| compound | space group | system | functional | mean atomic volume [Å³ per atom] | measured |
|---|---|---|---|---|---|
| Hf4Zr3Sn | Pmm2 | -1.5% uniaxial strain along [010] | DFT-PBEsol | 21.6 | - |
| monoclinic Ni2PI | Cm | - | DFT-PBE | 18.3 | - |
| trigonal GaBNSb | P3m1 | - | PET-OMat-S (machine-learned potential) | 15.6 | - |
| hexagonal Nd3CoGaS7 | P6_3 | - | DFT-PBE | 21.8 | - |
| rhombohedral GeC | R-3m | pressurized to 6 GPa | DFT (LDA) | 13.2 | - |
| δ-Ni5Ga3 | - | uniaxially strained by -1% along [001] | PET-OMAD-S (machine-learned potential) | 11.4 | unstrained Ni5Ga3 (Cmmm): volume = 11.92 Å³/atom (diffraction) |
| γ-Ni | - | - | DFT-PBEsol | 10.4 | volume = 10.94 Å³/atom (diffraction) |
| GaB4As5 | Imm2 | at 0.5 GPa | PET-OMAD-S (machine-learned potential) | 15.0 | - |